DFT results

crystal; symmetry; case; functional; remark; result; measured
rhombohedral Li2TlAsI6; R-3; [0001] axis strained uniaxially by +2%; WC; -; calculated direct gap E_g,dir 1.973 eV; -
triclinic RbCdYBr5Cl; P1; -; TASK; -; calculated direct gap E_g,dir 5.059 eV; -
BeZn3S2Se2; Cmm2; +0.5% biaxial strain in the (001) plane; DD-PBE0; -; calculated direct gap E_g,dir 3.365 eV; -
rhombohedral Cd3Hg2Zn2Te7; R3m; -; r2SCAN meta-GGA; -; calculated direct gap E_g,dir 0.477 eV; -
orthorhombic BaZnO2; Cmcm; -; r2SCANh; -; calculated direct gap E_g,dir 3.683 eV; -
orthorhombic CaCdZn2S4; Amm2; [100] axis strained uniaxially by -0.75%; TASK; -; calculated direct gap E_g,dir 3.254 eV; -
rhombohedral Mg5ZnO6; R32; biaxially strained by -1% in the (0001) plane; HSE06 hybrid DFT; -; calculated direct gap E_g,dir 4.576 eV; -
tetragonal MgZn2O3; I4/mmm; biaxially strained by +0.75% in the (001) plane; DD-RSH-CAM; -; calculated direct gap E_g,dir 5.505 eV; MgZn2O3 (alloy, P63mc): band gap = 3.99 eV (film, optical transmission)
trigonal PbCdTe2; P3m1; -; HSE06 hybrid DFT; -; calculated direct gap E_g,dir 1.619 eV; -
Zn5Se4Te; I-4m2; +2% biaxial strain in the (100) plane, other dimensions held; HSE06 hybrid DFT; -; "calculated direct gap E_g,dir 1.744 eV; strain energy per atom 8.066 meV/atom; average in-plane normal stress (+ tensile, − compressive) 2.548 GPa"; -
Ga3AlN3Sb; Cm; -1.2% biaxial strain in the (001) plane; HSE06 hybrid DFT; doubtful; calculated direct gap E_g,dir 0.520 eV; -
rhombohedral Pb2CdSn2S5; R-3m; biaxially strained by +1.5% in the (0001) plane; r2SCANh; -; "calculated direct gap E_g,dir 0.789 eV; strain energy per atom 3.164 meV/atom; average in-plane normal stress (+ tensile, − compressive) 1.369 GPa"; -
hexagonal CaO; P63/mmc; under biaxial strain of +1.5% in the (0001) plane, other dimensions fixed; HISS; -; calculated direct gap E_g,dir 5.813 eV; unstrained CaO (phase not stated): smallest direct gap = 6.88 eV (2 K, at X)
HfTiGe2O8; Cm; -; MS2; -; calculated direct gap E_g,dir 3.379 eV; -
rhombohedral In3Al2AsSb4; R3m; biaxially strained by -2% in the (10-10) plane; HSE06 hybrid DFT; -; calculated direct gap E_g,dir 0.232 eV; -
rhombohedral LaAgSeTe; R-3m; -; r2SCAN+SOC; -; calculated direct gap E_g,dir 1.669 eV; -
tetragonal BeZn4S5; I-4m2; -; PBEsol0+SOC; -; calculated direct gap E_g,dir 4.284 eV; -
Li3SbS4; P-43m; -0.5% biaxial strain in the (001) plane; HSE06 hybrid DFT; -; calculated direct gap E_g,dir 2.438 eV; -
trigonal RbNaZn2As2; P-3m1; -; SCAN; -; calculated direct gap E_g,dir 0.620 eV; -
orthorhombic Ga2Al2PAs3; Fmm2; biaxially strained by +0.75% in the (001) plane; DFT (PBEsol); -; calculated direct gap E_g,dir 1.175 eV; -
trigonal AlPGeS; P3m1; -; rVV10; -; calculated direct gap E_g,dir 1.170 eV; -
rock-salt BaO; Fm-3m; at 2 GPa; HSE06 hybrid DFT; -; calculated direct gap E_g,dir 3.265 eV; BaO (NaCl type, Fm-3m) at ambient pressure: smallest direct gap = 3.98 eV (single crystal, 2 K, direct gap at X point)
YAgSe2; P2/m; on the lattice of YAgS2; DD-RSH-CAM+SOC; -; calculated direct gap E_g,dir 2.565 eV; -
rhombohedral RaPdCl6; R-3m; -; LAK; -; calculated direct gap E_g,dir 0.906 eV; -